formula & symmetry & system & functional & remark & formation enthalpy [eV/atom] & measured \\
\hline
Ni$_2$UB$_2$C & I4/mmm & - & r2SCAN meta-GGA & - & -0.44 & - \\
RuSnFeO$_6$ & P4$_2$nm & - & r2SCAN meta-GGA & - & -1.47 & - \\
Al$_{3.75}$Ni$_{0.25}$C$_3$ & R$\bar{3}$m & random substitutional alloy & r2SCAN meta-GGA & - & -0.12 & - \\
Ru$_2$Bi$_5$O$_{12}$ & C2/m & - & r2SCAN meta-GGA & - & -1.23 & - \\
Pt$_x$Mo$_{1-x}$Se$_2$ (x = 0.65) & P$\bar{3}$m1 & random substitutional alloy & r2SCAN+rVV10 & - & -0.43 & - \\
SiGeON$_2$ & Cmc2$_1$ & random substitutional alloy & r2SCAN meta-GGA & - & -1.23 & - \\
NbSiAs & P4/nmm & - & r2SCAN meta-GGA & - & -0.64 & - \\
stannite-type SnCdCu$_2$S$_4$ & - & - & r2SCAN meta-GGA & - & -0.53 & - \\
Sr-åkermanite (Sr2MgSi2O7) & P-421m & - & r2SCAN meta-GGA & - & -3.25 & formation enthalpy -921.74 kcal/mol, or -3.3309 eV/atom (298 K) \\
GdGa0.875Sc0.125O3 & Pnma & random alloy & r2SCAN meta-GGA & - & -3.04 & - \\
(Ta$_x$Nb$_{1-x}$)$_2$GaC (x = 0.25) & P6$_3$/mmc & random substitutional alloy & r2SCAN meta-GGA & - & -0.60 & - \\
ReHo$_2$C$_2$ & Pnma & - & r2SCAN meta-GGA & - & -0.59 & - \\
CdSe$_{1-x}$S$_x$ (x = 0.114) & F$\bar{4}$3m & random substitutional alloy & r2SCAN+rVV10 & - & -0.73 & - \\
Ti3Si0.5Ge0.5C2 & P63/mmc & random alloy & r2SCAN meta-GGA & - & -0.94 & - \\
RbSH·H2O & Cmc21 & - & r2SCAN+rVV10 & - & -0.98 & - \\
Lu2O3 & Ia-3 & - & r2SCAN meta-GGA & - & -3.86 & formation enthalpy -1877 kJ/mol (powder, 298.15 K, assessed combustion calorimetry) \\
PdNiAs & P$\bar{6}$2m & - & r2SCAN meta-GGA & - & -0.31 & - \\
V0.75Fe2.25Se4 & C2/m & random alloy & r2SCAN meta-GGA & - & -0.49 & - \\
CoYC & P4$_2$/mmc & - & r2SCAN meta-GGA & - & -0.37 & - \\
rhombohedral Ca3SiO5 & R3m & - & r2SCAN meta-GGA & - & -3.24 & formation enthalpy -700.6 kcal/mol (hatrurite) \\
K$_2$CdSbS$_4$H & P$\bar{1}$ & - & r2SCAN+rVV10 & - & -0.88 & - \\
Mg$_x$Sn$_{1-x}$O (x = 0.754) & Fm$\bar{3}$m & random substitutional alloy & r2SCAN meta-GGA & The cell didn't keep the structure that is given, since its atoms moved up to 1.7 Å from their sites and it was strained by 6%, so its values are those of a distorted form & -2.33 & - \\
In$_x$Al$_{1-x}$N (x = 0.633) & P6$_3$mc & random substitutional alloy & r2SCAN meta-GGA & - & -0.60 & - \\
TbErAg2Se4 & Cmm2 & - & r2SCAN meta-GGA & - & -1.43 & - \\